{"compound": "α-MoO3", "space_group": "Pnma", "method": "revPBE0", "computed largest energy gap near the Fermi level [eV]": 4.051, "computed ε(lowest unoccupied) − ε(highest occupied) [eV]": 4.051, "expt.": "optical gap 3.0 eV (optical absorption)"}
{"compound": "Mg5Rh2Pt", "space_group": "Pbam", "system": "neutral Mg vacancy (13-fold site), 32-atom cell, from the pure elements", "method": "LAK", "remark": "doubtful: it includes the strain energy of another functional's geometry", "formation energy [eV]": 2.05}
{"compound": "FeZn2", "space_group": "Cmcm", "method": "DFT-PBEsol", "compression modulus [GPa]": 128}
{"compound": "HfGaAl2", "space_group": "I4/mmm", "system": "Zn substituting for Al, 1 in 18", "method": "hybrid DFT (HSE06)", "mean density of states in a window of roughly ±0.4 eV centred on E_F [states/eV per atom]": 0.261}
{"compound": "Sr2FeO3F", "space_group": "I4mm, tetragonal", "system": "neutral strontium vacancy defect (next to 4 F and 5 O), 28-atom cell", "method": "hybrid DFT (HSE06)", "computed largest energy gap near the Fermi level [eV]": 1.774, "computed ε(lowest unoccupied) − ε(highest occupied) [eV]": 1.774, "total spin moment m_s of the cell [μ_B]": 2, "max. atomic spin moment m_s [μ_B]": 3.950}
{"compound": "BiAsSe", "space_group": "Pnma", "system": "(110) surface, 8.7 Å film", "method": "hybrid DFT (HSE06)", "ionization potential (IP) [eV]": 5.01}
{"compound": "Ti-Ni-Al compound TiNi4Al5", "space_group": "P4/mmm, tetragonal", "system": "(110)-oriented surface, 6.0 Å film", "method": "r²SCAN+rVV10", "remark": "doubtful: it includes the strain energy of another functional's geometry", "specific surface energy [J m⁻²]": 2.02}
{"compound": "hexagonal ZnTiO3", "system": "bismuth on the zinc site, 1 in 8", "method": "AM05", "computed largest energy gap near the Fermi level [eV]": 2.434, "computed ε(lowest unoccupied) − ε(highest occupied) [eV]": 0.000, "expt.": "undoped ZnTiO3 (R-3): band gap 3.06 eV"}
{"compound": "Cr5Al8", "space_group": "R3m", "system": "Si substituting for Al (next to 9 Al and 3 Cr), 1 in 16", "method": "DFT-PBEsol", "mean density of states in a window of roughly ±0.4 eV centred on E_F [states/eV per atom]": 0.863, "total spin moment m_s of the cell [μ_B]": 0.000, "max. atomic spin moment m_s [μ_B]": 0.000}
{"compound": "Mg-Mn-Rh-Pt compound MgMnRhPt", "space_group": "F-43m, cubic", "system": "(110)-oriented surface, 4.3 Å film", "method": "hybrid DFT (HSE06)", "remark": "doubtful", "work function [eV]": 4.15}
{"compound": "D019 Fe3Ge", "space_group": "P6_3/mmc, hexagonal", "method": "hybrid DFT (HSE06)", "mean density of states in a window of roughly ±0.4 eV centred on E_F [states/eV per atom]": 0.335, "spin polarization ratio near the Fermi energy [%]": -35.86, "max. atomic spin moment m_s [μ_B]": 3.106, "expt.": "ordered moment 2 μB (hexagonal kagome, Mn3Sn type, for Fe)"}
{"compound": "hafnium ruthenium germanide HfRuGe", "space_group": "Cc, monoclinic", "system": "arsenic on the germanium site (next to 3 Hf and 6 Ru), 1 in 12", "method": "DFT (r2SCAN)", "mean density of states in a window of roughly ±0.4 eV centred on E_F [states/eV per atom]": 0.323}
{"compound": "β-Ti3Au", "space_group": "Pm-3n", "method": "DFT (LDA)", "mean density of states in a window of roughly ±0.4 eV centred on E_F [states/eV per atom]": 1.102}
{"compound": "hafnium indium nitride Hf2InN", "space_group": "P6_3/mmc, hexagonal", "system": "neutral carbon interstitial defect, 32-atom cell, from the pure elements", "method": "DFT (r2SCAN)", "formation energy [eV]": 1.45}
{"compound": "potassium indium bromide KInBr3", "space_group": "P-3, trigonal", "system": "rubidium on the potassium site (9-fold site), 1 in 8", "method": "DFT (r2SCAN)", "energy of substitution [eV]": -0.12}
{"compound": "Rh-Co compound Rh4Co", "space_group": "C2/m, monoclinic", "method": "OFR2", "mean density of states in a window of roughly ±0.4 eV centred on E_F [states/eV per atom]": 1.311, "spin polarization ratio near the Fermi energy [%]": -7.77, "max. atomic spin moment m_s [μ_B]": 1.767}